Computed values

With HSEsol, we obtain for the Ag$_8$Sc(100) surface [I4/mmm, tetragonal] (8.6 Å film) a work function Φ of 4.3 eV.
Calculations on the NbZr$_2$HfN$_4$(11-20) surface [R3m, rhombohedral] (6.4 Å film) with HSE03 yield a work function Φ of 2.9 eV.
With r2SCAN+rVV10, we obtain for the BiSn$_2$Ga$_2$(101) surface [I4/mmm, tetragonal] (3.8 Å film) a work function Φ of 4.3 eV.
Calculations on the Mn$_2$NbHf(110) surface [Fm-3m, cubic] (8.7 Å film) with optB88-vdW yield a work function Φ of 4.1 eV.
With DFT-HSE06, we obtain for the Cu$_2$Pd$_3$Mg(10-10) surface [P-3m1, trigonal] (11.1 Å film) (remark: doubtful: the k-mesh, or the interpolation on it, may be too coarse) a work function Φ of 4.4 eV.
With DFT-HSE06, we obtain for the Cu$_2$La$_2$O$_5$(010) surface [Pbam, orthorhombic] (15.6 Å film) a work function Φ of 4.0 eV.
With rVV10, we obtain for a sheet of TiZrSe$_2$Te$_2$ [Pm, monoclinic] (2 layers) a work function Φ of 5.2 eV.
With DFT-r2SCAN, we obtain for the orthorhombic palladium monosilicide(110) surface (5.8 Å film) a work function Φ of 4.8 eV.
With DFT-PBEsol, we obtain for the Ni$_2$Pt(010) surface [C2/m, monoclinic] (3.7 Å film) a work function Φ of 5.4 eV.
With DFT-PBEsol, we obtain for the Al$_5$Pd$_4$Mn(110) surface [P4/mmm, tetragonal] (8.5 Å film) a work function Φ of 4.8 eV.
With optB88-vdW, we obtain for the pyrite palladium diselenide(010) surface (6.0 Å film) (remark: doubtful) a work function Φ of 5.2 eV. Experimentally, PdSe2 (puckered pentagonal layered, Pbca) has a work function of 4.88 eV (film, 20 layers, Kelvin probe force microscopy).
Calculations on the PtBa$_2$(11-20) surface [R-3m, rhombohedral] (6.8 Å film) with DFT-PBEsol yield a work function Φ of 2.4 eV.